DFT results

Compound & Space group & System & Method & Remark & Result & measured \\
\hline
HfZr3O8 & Amm2 & +1.5% biaxial strain in the (010) plane & PET-OMat-S (machine-learned potential) & - & V/N 11.7 Å^3/atom & - \\
GaS & - & sheet & r²SCAN & - & electron affinity χ 3.64 eV & - \\
trigonal Te & - & -1% biaxial strain parallel to (0001) & r²SCAN & - & theoretical direct band gap 0.443 eV & unstrained Te (P3221): band gap = 0.33 eV \\
monoclinic In$_2$S$_2$Se & Cc & -3% biaxial strain parallel to (001) & GGA-PBEsol & - & V/N 22.3 Å^3/atom & - \\
wurtzite GaN & P6$_3$mc & - & GFN1-xTB (tight binding) & - & bulk modulus B$_0$ 97 GPa & bulk modulus = 200 GPa (recommended rounded value) \\
trigonal InGa$_2$N$_3$ & P$\bar{3}$m1 & - & PET-MAD-S 1.6 (machine-learned potential) & - & G$_{Hill}$ 117.7 GPa; VRH Young's modulus 300.3 GPa; elastic stiffness coefficient c$_{11}$ 413.0 GPa; elastic stiffness coefficient c$_{12}$ 156.7 GPa; elastic stiffness coefficient c$_{13}$ 100.3 GPa; elastic stiffness coefficient c$_{33}$ 471.4 GPa & - \\
tetragonal SnGe$_3$Se$_3$Te & P4/mmm & - & GGA-PBEsol & - & formation energy per atom -0.20 eV per atom & - \\
trigonal IrRu$_6$ & P$\bar{3}$m1 & - & SevenNet-l3i5 (machine-learned potential) & - & V/N 14.0 Å^3/atom & - \\
tetragonal Al$_2$InN$_2$As & I$\bar{4}$m2 & - & LDA & - & formation energy per atom -0.55 eV per atom & - \\
monoclinic ZnCdSn$_2$O$_4$ & Cm & - & GGA-PBEsol & - & hole effective mass m$_h$* harmonically averaged over directions 0.943 m_e & - \\
hexagonal Fe$_3$Li$_2$TeO$_8$ & P6$_3$mc & +3% biaxial strain parallel to (0001) & GGA-PBEsol & - & net spin moment 0.98 μB/atom & - \\
trigonal AlGa$_2$P$_2$Sb & P3m1 & - & r²SCAN & - & elastic stiffness coefficient c$_{33}$ 156.9 GPa; elastic stiffness coefficient c$_{44}$ 39.37 GPa; ν$_H$ 0.247; hardness (Vickers, empirical estimate) 6.899 GPa; polycrystalline longitudinal sound velocity 5.697 km s⁻¹; S-wave velocity of the polycrystalline material 3.304 km s⁻¹ & - \\
monoclinic Ni$_2$Pd & C2/c & -0.8% biaxial strain parallel to (010) & PET-OMat-S (machine-learned potential) & - & energy difference ΔE with respect to the unstrained lattice 1.652 meV per atom; average in-plane stress (σ$_{xx}$ + σ$_{yy}$)/2 (tensile > 0) -2.671 GPa & - \\
rhombohedral GaAlCO & R3m & at a pressure of 20 GPa & MACE-MPA-0 (machine-learned potential) & - & V/N 10.9 Å^3/atom & - \\
PtPd2Ni5Si8 & Pm & -3% biaxial strain in the (100) plane & r2SCAN+rVV10 & - & theoretical energy band gap 0.00 eV & - \\
CoAl2O4 & Fd-3m & +1.2% biaxial strain in the (001) plane & rigid-ion Morse (force field) & without LO-TO splitting & top zone-centre optical mode 926 1/cm & unstrained CoAl2O4 (Fd-3m): highest zone-centre phonon = 755 cm⁻¹ (single crystal, Raman) \\
BaZrSi3O9 & P-6c2 & - & GGA-PBE & - & V/N 14.7 Å^3/atom & - \\
tetragonal FeNi$_3$ & I4/mmm & +1.2% biaxial strain parallel to (001) & CHGNet 0.3.0 (machine-learned potential) & - & energy difference ΔE with respect to the unstrained lattice 0.831 meV per atom; average in-plane stress (σ$_{xx}$ + σ$_{yy}$)/2 (tensile > 0) 0.946 GPa & - \\
Ag2Cu3AuSn2 & Pm & - & MACE-MPA-0 (machine-learned potential) & - & formation energy per atom 0.02 eV per atom & - \\
antifluorite SnK$_2$Cl$_6$ & - & - & rSCAN & doubtful: it includes the strain energy of another functional's geometry & formation energy per atom -1.69 eV per atom & formation enthalpy = -1477 kJ/mol (298 K) \\
chalcopyrite GaCuSe$_2$ & - & - & SevenNet-0 (machine-learned potential) & - & lowest zone-center optical phonon frequency (negative if imaginary) 52.31 1/cm & - \\
cubic ZnBa$_2$TeO$_6$ & Fm$\bar{3}$m & - & SCAN & - & theoretical energy band gap 0.93 eV & ZnBa2TeO6 (12-layer polytype, R-3m): band gap = 3.52 eV (powder, UV-visible absorption) \\
rhombohedral AlBiO$_3$ & R3m & -1.2% biaxial strain parallel to (0001) & r²SCAN & - & unit cell dimension a 5.305 angstrom; cell parameter along the c axis 6.739 angstrom; D$_{calc}$ 8.613 g/cm3; nearest-neighbor distance averaged over all atoms 1.935 angstrom; relative change in the (0001) interplanar spacing 0.320 % & unstrained AlBiO3 (perovskite, R3c): density = 8.201 g/cm³ (from unit-cell volume) \\
orthorhombic NiRb$_2$Te$_2$ & Immm & +4.5% shear, axes [100] and [010] & AM05 & - & energy difference ΔE with respect to the unstrained lattice 3.068 meV per atom; shearing stress 0.645 GPa & - \\
monoclinic FeCrB$_8$ & P2/m & - & MACE-MPA-0 (machine-learned potential) & without LO-TO splitting & top zone-centre optical mode 839 1/cm & - \\
tetragonal RuTa & - & input structure: Cmmm, No. 65 & TPSS & doubtful: it includes the strain energy of another functional's geometry & formation energy per atom -0.30 eV per atom & - \\
Ru3NiSi8 & Cmmm & at 5 GPa & GGA-PBEsol & - & V/N 13.8 Å^3/atom & - \\
tetragonal SnTiSr$_2$O$_6$ & P4/mmm & +3.38% shear, axes [001] and [100] & TPSS & - & energy difference ΔE with respect to the unstrained lattice 4.401 meV per atom; shearing stress 3.225 GPa & - \\
tetragonal HgBe$_3$O$_4$ & I$\bar{4}$2m & - & MACE-MPA-0 (machine-learned potential) & - & G$_{Hill}$ 68.50 GPa; VRH Young's modulus 178.7 GPa; elastic stiffness coefficient c$_{11}$ 221.0 GPa; elastic stiffness coefficient c$_{12}$ 123.0 GPa; elastic stiffness coefficient c$_{13}$ 119.9 GPa; elastic stiffness coefficient c$_{33}$ 205.1 GPa & - \\
monoclinic Th$_2$N$_2$BrCl & P2$_1$/m & +3% biaxial strain parallel to (001) & GGA-PBEsol & - & V/N 20.5 Å^3/atom & - \\
rhombohedral Au$_2$O$_3$Cl & R$\bar{3}$m & - & SevenNet-0 (machine-learned potential) & - & bulk modulus B$_0$ 65 GPa & - \\
monoclinic Al$_2$Cu$_2$Se$_3$Te & C2 & uniaxial [100] strain of +1.6% & PET-OMAD-S (machine-learned potential) & - & V/N 22.7 Å^3/atom & - \\